Calculated properties

Mg2Hg4SeS5 (Cm)
functional: DFT-PBEsol
vL (polycrystal): 3.581 km s⁻¹
isotropic aggregate VS: 1.608 km s⁻¹
θD^el: 184.9 K

Hf2 Pt1 S4 Se2 (P3m1)
functional: rVV10
electron band mass: 0.52 m₀

Cu1 Lu1 O1 Te1 (P4/nmm)
functional: hybrid DFT (HSE06)
θD^el: 259.5 K

C1 N2 Nb2 V1 (I4/mmm)
functional: DFT (r2SCAN)
ΔEf: -0.97 eV atom⁻¹

CsRbAg2Se2 (P4mm)
functional: DFT (r2SCAN)
remark: doubtful
mean clamped-ion dielectric constant: 5.438
orientationally averaged refractive index in the long-wavelength limit: 2.332

B1 Ga1 Ti1 (P-6m2)
functional: PET-OMat-S (machine-learned potential)
maximum zone-centre vibrational frequency of the computational cell: 647.1 cm-1

rocksalt hafnium nitride
functional: DFT (r2SCAN)
electron-phonon coupling constant λ: 0.956
electron mean free path λ (300 K): 4.349 nm

As5 Ga1 In6 N2 (R3m)
functional: PET-OMat-S (machine-learned potential)
mean atomic volume: 24.7 Å^3/atom

RbBaSrO6Cl (R3m)
functional: DD-r²SCANH
calculated band gap: 4.48 eV

Au1 Ni1 Ta1 Ti1 (P4mm)
functional: optB88-vdW
mean atomic volume: 15.7 Å^3/atom

Au1 In1 Sn1 (P4_2/mmc)
functional: DFT (r2SCAN)
ΔEf: -0.19 eV atom⁻¹

Hf1 Pd1 (P2_1/m)
functional: DFT (r2SCAN)
mean density of states in a window of roughly ±0.4 eV centred on EF: 0.600 states/eV per atom

scheelite-type LuVO4 (I41/a), at 20 GPa
functional: HLE16
calculated min. direct gap: 2.600 eV
experiment: LuVO4 (I41/amd) at ambient pressure: band gap 3.87 eV (luminescence excitation spectra)

Au1 Rh3 Ti2 (P2/m)
functional: HISS
mean density of states in a window of roughly ±0.4 eV centred on EF: 0.399 states/eV per atom

C1 N1 Ta1 V3 (Cm)
functional: PET-OMat-S (machine-learned potential)
remark: doubtful: the cells may differ in a second way, such as a distortion that only some of them made, so their differences needn't come from the stated change
ΔEf: -0.72 eV atom⁻¹

PtS (platinum(II) sulfide) (P4_2/m), ε_[110] = -3%, uniaxial
functional: GFN1-xTB (tight binding)
remark: without LO-TO splitting
ω_max(Γ): 373 cm-1

Br2 Cs2 I4 In1 Sc1 (P-1)
functional: DFT-PBEsol
K0: 15 GPa

B1 Ni1 Rh2 Sc1 (P4/mmm), under biaxial strain of -3% in the (110) plane
functional: DFT (r2SCAN)
mean density of states in a window of roughly ±0.2 eV centred on EF: 0.054 states/eV per atom
E_strain: 26.20 meV atom⁻¹
average in-plane stress (tensile positive): -10.99 GPa

NiAs-type AuSn, under biaxial strain of -2.4% in the (0001) plane
functional: DFT (r2SCAN)
mean density of states in a window of roughly ±0.2 eV centred on EF: 0.329 states/eV per atom
average vF: 11.71 10⁵ m/s
average in-plane stress (tensile positive): -3.842 GPa

Fe3 V1 Zr2 (R-3m), at p = 12 GPa
functional: DFT-PBEsol
mean atomic volume: 13.2 Å^3/atom

Al3 Cu1 Ru2 (P4/mmm)
functional: DFT-PBEsol
mean atomic volume: 13.1 Å^3/atom

Al3 As1 Ga1 N3 (Cm)
functional: DFT-PBEsol
remark: without LO-TO splitting
ω_max(Γ): 636 cm-1

K2ZrTeO6 (Fm-3m)
functional: DFT-PBEsol
ΔEf: -2.17 eV atom⁻¹

ordered Sr1.75Ca0.25P (R3m)
functional: optB88-vdW
mean atomic volume: 40.3 Å^3/atom